Calculated properties

* Be3 O13 Si3 Zn4 (P-43n): r2SCAN, Reuss's bound at 300 K r2SCAN-calculated K$_{Reuss}$ at room temperature 139.4 GPa
* Hf2 Pt3 Ti1 Zn3 (130) (Cmcm): r2SCAN meta-GGA E$_{surf}$ 1.67 J/m²
* ordered KHgSbTe$_{2.5}$S$_{0.5}$ (Pmn2$_1$): r2SCANh magnetic moment per atom 0.00 μ_B/atom
* O4 Ru1 V1 (P2$_1$): r2SCAN meta-GGA shear modulus μ 99 GPa, tensile modulus 260 GPa
* Ag4 Sn1 (I4/m): r2SCAN+rVV10 volumetric mass density 10.10 g/cm³, energy above the lowest-energy combination of other phases 11 meV per atom, E$_{coh}$ per atom 3.22 eV per atom, density of states at the Fermi level 0.25 per eV per atom [expt.: Ag4 Sn1 (Mg type (hP2), P63/mmc): density = 10 g/cm³]
* B-vanadium pentoxide: r2SCAN+rVV10 shear modulus μ 71 GPa, tensile modulus 182 GPa
* TaRu3B (Pm-3m): r2SCAN, with independent particles optical constant k of the film at 365 nm 3.99, real part of the film's complex refractive index at 365 nm 3.35
* Ta2VO6 (P42/mnm): r2SCAN+U volumetric mass density 8.09 g/cm³, energy above the lowest-energy combination of other phases -60 meV per atom
* Al2 O5 Si1 (I4$_1$/amd): HSE06 hybrid DFT average volume per atom 9.9 Å^3/atom [expt.: Al2 O5 Si1 (P-1): volume = 9.17 Å³/atom (diffraction)]
* O4 Rh1 Sb1 (I4$_1$md): r2SCAN, harmonic r2SCAN-calculated lowest optical vibrational frequency at Γ (minus sign for imaginary modes) 46 cm-1, highest Γ-point phonon frequency without LO-TO splitting (r2SCAN) 774 cm-1, lowest wavenumber of the cell-doubling phonons calculated with r2SCAN (negative if imaginary) 102 cm-1, r2SCAN imaginary soft-mode frequency (most negative value, 0 if none) 0 cm-1, phonon cutoff frequency from r2SCAN 776 cm-1, r²SCAN mean phonon frequency 409 cm-1
* Cs1 Cu4 S3 (102) (P4/mmm): r2SCAN+rVV10 E$_{surf}$ 0.41 J/m²
* Er1 Hf3 Ru4 (Im-3m): Meep, on r2SCAN wire-grid extinction ratio (ER) at λ = 365 nm 41.4 dB, 365 nm transmittance as a wire-grid polarizer 62 %
* Ba4AlTaO8 (P21/c): r2SCAN meta-GGA volumetric mass density 6.36 g/cm³, energy above the lowest-energy combination of other phases -23 meV per atom, E$_{coh}$ per atom 6.23 eV per atom
* B2 Cs2 O12 Rb1 Ta3 (Cm): PBE0 calculated direct gap E$_g$^dir 5.33 eV, calculated E$_g$ (with SOC) 5.10 eV, volumetric mass density 6.70 g/cm³
* B2 N3 Nd3 Ni2 (I4/mmm): r2SCAN+DMFT at 600 K with no U on the anions (remark: 4f levels left out) ∫σ$_{DMFT}$(ω)dω/∫σ$_{band}$(ω)dω for ħω below 0.5 eV 101 %, daylight transmittance of a 10 nm film of the metal from dynamical mean-field theory 55 %, solar absorptance α$_s$ of a planar surface (DMFT) 51 %, α(5000 nm) from DMFT 39.0 per μm, DMFT-calculated reflectivity R at λ = 5000 nm 91 %, paramagnetic gap from the DMFT optics calculation 0.0 eV
* ordered Cd$_{0.5}$Zn$_{0.5}$Sb (Pca2$_1$): r2SCAN meta-GGA κ$_L$ along c at room temperature (r2SCAN-BTE) 1.29 W/m·K
* Hf2Al3 (Fdd2): r2SCAN meta-GGA ΔE$_f$ -0.48 eV per atom
* ordered Sb$_2$Te$_{2.5}$Se$_{0.5}$ (R-3m): HSE06 hybrid DFT calculated direct gap E$_g$^dir 0.38 eV
* B3 Nb1 W5 (Ima2): r2SCAN+rVV10 bulk modulus K 327 GPa
* MoO$_3$ (molybdenum trioxide) (Ama2): r2SCAN meta-GGA volumetric mass density 3.77 g/cm³, energy above the lowest-energy combination of other phases 67 meV per atom, E$_{coh}$ per atom 5.54 eV per atom [expt.: MoO3 (Pnma): density = 4.696 g/cm³ (299 K); MoO3 (orthorhombic, Pnma): cohesive energy = 2136 kJ/mol, or 5.535 eV per atom (atomization energy at 0 K)]
* ordered InAs$_{0.125}$P$_{0.875}$ (F-43m), temperature: 300: Boltzmann equation in r2SCAN+rVV10 average lattice thermal conductivity at room temperature (r2SCAN+rVV10) 40.0 W/m·K, r2SCAN BTE phonon thermal conductivity κ$_{ph}$ in the direction of poorest heat conduction at room temperature 40.03 W/m·K, κ$_L$,max/κ$_L$,min at room temperature (r2SCAN, BTE) 1.00, average relative linewidth ⟨Γ/ω⟩ at room temperature from the r2SCAN phonon Boltzmann equation 0.46 %
* F3 Mo4 S14 Sr3 V3 (Pm), no spin: r2SCAN meta-GGA calculated bandgap energy 1.12 eV
* Be2 N2 Zn1 (Cmc2$_1$): r2SCAN meta-GGA volumetric mass density 3.12 g/cm³, energy above the lowest-energy combination of other phases 121 meV per atom, E$_{coh}$ per atom 4.43 eV per atom
* B4 S1 Zr3 (P6$_3$/mmc): r2SCAN meta-GGA shear modulus μ 182 GPa, tensile modulus 424 GPa
* Bi4 Pt1 Te3 (R3m): r2SCAN+rVV10 magnetic moment per atom 0.00 μ_B/atom
* Na6Ti7O14 (R-3): r2SCAN meta-GGA shear modulus μ 79 GPa, tensile modulus 196 GPa
* HfZrRuPtSnTe (Pmm2), (010) surface: r2SCAN meta-GGA E$_{surf}$ 1.65 J/m²
* Ca1 Li2 S4 Si4 (P-3m1): r2SCAN+rVV10 magnetic moment per atom 0.00 μ_B/atom
* C4 Hf1 N1 Nb4 (I4/mmm), spin-orbit: if heavy: Eliashberg theory (on r2SCAN's linear response, with PBEsol's spin-orbit correction) T$_c$ (iso. Eliashberg, r2SCAN, incl. any SOC correction) 21.5 K, anisotropic Eliashberg Tc with the r2SCAN functional (incl. SOC correction, if any) 22.4 K, electron-phonon interaction constant λ 1.21, logarithmic average phonon frequency ω$_{log}$ 23.6 meV, Sommerfeld coefficient γ (r2SCAN, SOC-corrected where applicable) 20.83 mJ/(mol K²), intrinsic London penetration depth from r²SCAN, with any correction for spin-orbit coupling 45 nm
* CaGa3AlThN6 (P1): an optimally tuned hybrid with spin-orbit coupling calculated bandgap energy 3.70 eV
* NaLiPdH6 (F-43m): r2SCAN+rVV10 bulk modulus K 31 GPa
* KNa2CaFe2(PO4)3 (C2/c): r2SCAN+U volumetric mass density 3.27 g/cm³, energy above the lowest-energy combination of other phases 42 meV per atom